Computed values

When rhombohedral MgCdSSe in R3m, rhombohedral is calculated with PBE0@PBE, the calculated energy band gap is 3.19 eV.

We ran GLLB-SC on γ-germanium nitride and found that its calculated energy band gap is 3.54 eV.

When a (100) thin film of In₂AlN₃ (about 10 Å thick, orientation given in the ordered crystal's axes, with antimony in place of the outermost indium) is calculated with HSE06@PBE, the calculated energy band gap is 2.66 eV.

We ran HSE06@PBE on tetragonal Ga₄AlAs₅ in I4̄, tetragonal and found that its calculated energy band gap is 1.45 eV. In experiments on Al0.2Ga0.8As (alloy, F-43m), the band gap is 1.76 eV (film, low temperature, -400 mV bias, photocurrent onset).

We ran GGA-PBE on hexagonal SrPtAs (112̄0) in P6₃/mmc, hexagonal (film thickness 8.6 Å) and found that its calculated energy band gap is 0.00 eV. When bulk SrPtAs (P63/mmc) is measured, the band gap is 0 eV (a metal, no gap).

We ran WC on luzonite-type InGa₃N₄ and found that its calculated energy band gap is 0.92 eV. As measured, In0.25Ga0.75N (alloy, wurtzite, P63mc) has a band gap of 2.71 eV (film, spectroscopic ellipsometry).

We ran DFT-LDA on AlGa3N4 in P-43m and found that its calculated energy band gap is 2.61 eV. As measured, AlGa3N4 (alloy, P63mc) has a band gap of 3.95 eV (film, 106 nm, 300 K, spectroscopic ellipsometry).

We ran AM05 on rhombohedral ScNbC₂ in R3̄m, rhombohedral and found that its calculated energy band gap is 0.00 eV.

We ran r2SCAN+D3(BJ) on m-gallium telluride and found that its calculated energy band gap is 1.10 eV. In experiments on it, the band gap is 1.8 eV (layered, 0 K).

When cubic indium nitride (110) (film thickness 7.1 Å) is calculated with revPBE+D3(BJ), the calculated energy band gap is 0.66 eV. Experiment gives bulk InN (zincblende, F-43m) a band gap of 0.61 eV (direct).

We ran GGA-PBEsol on the (001) surface of Ti3O5 in Cmcm (14.9 Å film) and found that its calculated energy band gap is 0.00 eV. In experiments on bulk Ti3O5 (C2/m), the band gap is 0.14 eV.

When scheelite-type hafnium germanate (001) (film thickness 8.0 Å) is calculated with HSE06@PBE, the calculated energy band gap is 5.27 eV.

When MgZnO2 in Cmmm is calculated with HSE06@PBE, the calculated energy band gap is 3.66 eV. Experimentally, MgZnO2 (alloy, P63mc) has a band gap of 4.5 eV (film).

When orthorhombic Si₂CN₄ (100) in Aea2, orthorhombic (film thickness 13.8 Å) is calculated with HSE06@PBE, the calculated energy band gap is 5.14 eV.

When AgSbS3 in C2/m is calculated with HSE06@PBE, the calculated energy band gap is 1.84 eV.

We ran r2SCAN+rVV10 on an ultrathin sheet of monoclinic ZrPtS₂Se₂ in Pm, monoclinic (4-layer stack) and found that its calculated energy band gap is 0.40 eV.